Calculated properties

[PET-OMat-S (machine-learned potential)] HfVSi2O7 (No. 5), at 4.5 GPa: min. optical phonon freq. at Γ (imag. as negative) = 129.0 1/cm
[r²SCAN] Au3Pd (P63/mmc): formation energy = -0.08 eV/atom; vs experimental value: Au3Pd (alloy, Fm-3m): formation enthalpy = -32 kJ/mol (298 K, direct reaction calorimetry)
[TASK] MgZrN2 (No. 166), at 10 GPa: computed electronic band gap = 1.72 eV
[r²SCAN] W3Co (No. 223): mean atomic volume = 14.7 Å³/atom